| formula | space group | case | theory | result | experiment |
|---|---|---|---|---|---|
| strontium gold selenide (SrAu<sub>2</sub>Se<sub>4</sub>) | I4<sub>1</sub>/a | - | DFT-LDA | theoretical E<sub>g</sub> 0.33 eV | - |
| NbWSe4 | P-6m2 | - | PBE+D3(BJ) | crystallographic density D<sub>x</sub> 8.008 g/cm^3; mean nearest-neighbour distance 2.564 angstrom; cell parameter a 3.349 angstrom; c 12.65 angstrom; average nearest-neighbor distance at the 6-coordinate Nb site 2.580 angstrom | - |
| MgS | P63mc | - | HSE06 hybrid DFT | theoretical E<sub>g</sub> 4.57 eV | - |
| Ba2SnTiO6 | P4/mmm | -1.6% biaxial strain in the (001) plane | r2SCAN meta-GGA | total energy per atom referenced to zero strain 7.619 meV atom⁻¹; mean in-plane normal stress in the tension-positive convention -5.867 GPa | - |
| WAsBr | - | ultrathin sheet, isotropic in-plane strain of +1% | PW91 | theoretical E<sub>g</sub> 0.00 eV | - |
| ZnHfSi2O7 | C2 | - | DFT (PBEsol) | average nearest-neighbor distance at the 6-coordinate Hf site 2.076 angstrom | - |
| V<sub>4</sub>B<sub>6</sub>O<sub>15</sub> | R3 | - | r2SCAN meta-GGA | highest spin moment of any atom 1.830 Bohr magnetons | - |
| Ti<sub>3</sub>Co<sub>3</sub>GeSi<sub>2</sub> | P-62m | -1.6% (0001) biaxial strain | MACE-MPA-0 (machine-learned potential) | total energy per atom referenced to zero strain 4.062 meV atom⁻¹; mean in-plane normal stress in the tension-positive convention -3.216 GPa | - |
| calcium lead tungsten oxide (CaPbW<sub>2</sub>O<sub>8</sub>) | I-4 | at a pressure of 15 GPa | r2SCAN meta-GGA | theoretical E<sub>g</sub> 2.71 eV | - |
| AlB2-type VB<sub>2</sub> | - | - | PET-MAD-S 1.6 (machine-learned potential) | volume 7.7 Å^3/atom | volume 7.82 Å³/atom (diffraction) |
| hafnium zirconium carbide (HfZr<sub>3</sub>C<sub>4</sub>) | C2/m | +3% (010) biaxial strain | DFT (PBE) | D(E) averaged from about 0.2 eV below to about 0.2 eV above E<sub>F</sub> 0.150 states/eV per atom; total energy per atom referenced to zero strain 33.87 meV atom⁻¹; mean in-plane normal stress in the tension-positive convention 13.42 GPa | - |
| Mn<sub>2</sub>Cu<sub>2</sub>GeSb | Pmm2 | +1% (100) biaxial strain | DFT (PBEsol) | volume 14.8 Å^3/atom | - |